Formula & Space group & Theory & Remark & Volume [Å³/atom] & measured \\
\hline
Pt3AuZn4 & P4/mmm & r²SCAN & - & 15 & - \\
B19 TiAu & Pmma & GGA-PBEsol & - & 16 & TiAu (Pm-3m): volume 17.23 Å³/atom (diffraction) \\
HgZn2CdS4 & Pm & r²SCAN & - & 22 & - \\
Zr3Ru4Ga & C2/m & GGA-PBEsol & - & 16 & - \\
TaSnS2Se2 & P-1 & HSE06+D3(BJ) & - & 22 & - \\
Mg3BeC4N8 & I222 & GGA-PBEsol & - & 13 & - \\
WSiGe & P3212 & SCAN & - & 14 & - \\
Sn8Bi2AsP3 & Pm & MACE-MPA-0 (machine-learned potential) & doubtful: it relaxed to a cell whose proportions differ from the given one's by over 8% & 26 & - \\